When InSbSTe2 (Cm) (constrained to the BiSbSTe2 lattice) is calculated with GGA-PBEsol, the avg. NN distance rNN is 2.754 Å and the average distance from the In site to its 6 nearest neighbors is 3.089 Å. We ran rev-vdW-DF2 on SnGeSe2 (Pm) (-0.75% axial strain in the [010] direction) and found that its V/N is 25 Å³/atom. We ran DFT-LDA on SnSO3 (P21/m) (remark: doubtful: the cell is unstable against strain in DFT) and found that its bulk modulus is 75 GPa. When RbYbSe2 (R-3m) (ε_biax = +1% in the (0001) plane, all other strains zero) is calculated with OFR2 (remark: 4f levels left out), the theoretical band gap Eg is 2.1 eV. When C2H4P4 (Cc) (3 GPa) is calculated with HSE06+D3, the theoretical Eg (direct) is 2.063 eV. We ran GGA-PBEsol on Zr3Fe2Cu (Cmmm) (ε_biax = +2% in the (001) plane, all other strains zero) and found that its DOS within ~0.2 eV of EF is 0.708 states/eV per atom, its total energy per atom referenced to zero strain is 13.11 meV/atom and its avg. in-plane stress (+ = tension) is 6.549 GPa. When La4Zn3 (R-3) is calculated with GGA-PBEsol, the bulk modulus is 46 GPa. When USeAs (P4/nmm) is calculated with PBEsol+SOC, the total magnetic moment per atom is 0.6 μB per atom. In the lab, it shows a saturation moment per atom of 0.43 μB (4.2 K, spontaneous moment from easy-axis magnetisation). We ran HSE06 hybrid DFT on Mg3MoN4 (Pmn21) ((010) biaxial strain, ε = +0.75%) (remark: doubtful) and found that its electron effective mass m* is 2.52 mₑ. When cubic TiS2 (-2.4% axial strain in the [001] direction) is calculated with GFN1-xTB (tight binding), the theoretical Eg (direct) is 0.246 eV. When MoRu5Si4 (P4/mmm) is calculated with GGA-PBEsol, the modulus of rigidity (Hill average) is 122.1 GPa, the VRH-averaged elastic modulus E is 320.4 GPa, the elastic constant C11 is 530.9 GPa, the elastic constant C12 is 148.0 GPa, the elastic constant C13 is 178.5 GPa and the elastic constant C33 is 486.2 GPa. We ran GGA-PBEsol on GaMnRh2 (P4/mmm) and found that its DOS within ~0.2 eV of EF is 0.507 states/eV per atom, its spin polarization around the Fermi energy is 64.70 %, its largest local magnetic moment (spin contribution) is 3.447 Bohr magnetons, its MAE (positive for easy axis) is 0.050 meV/atom, its uniaxial magnetocrystalline anisotropy constant Ku (positive for easy axis) is 0.596 MJ/m³ and its orbital magnetic moment of the most magnetic element is 0.030 Bohr magnetons. When Ti2TaVN2 (P4mm) ((100) biaxial strain, ε = -0.5%) is calculated with r2SCAN meta-GGA, the DOS within ~0.2 eV of EF is 0.465 states/eV per atom, the total energy per atom referenced to zero strain is 0.803 meV/atom and the avg. in-plane stress (+ = tension) is -2.062 GPa. When BaSrSn2F12 (R-3m) is calculated with HSE06 hybrid DFT, the theoretical Eg (direct) is 7.353 eV. We ran r2SCAN+D3(BJ) on TaNbSe (Imma) and found that its mass density is 10.45 g/cc, its avg. NN distance rNN is 2.713 Å, its lattice parameter a is 4.771 Å, its b-axis length is 4.773 Å and its cell parameter along the c axis is 19.70 Å. When Sr6CTeCl6 (P4/mmm) is calculated with WC, the heat of formation is -1.9 eV atom⁻¹.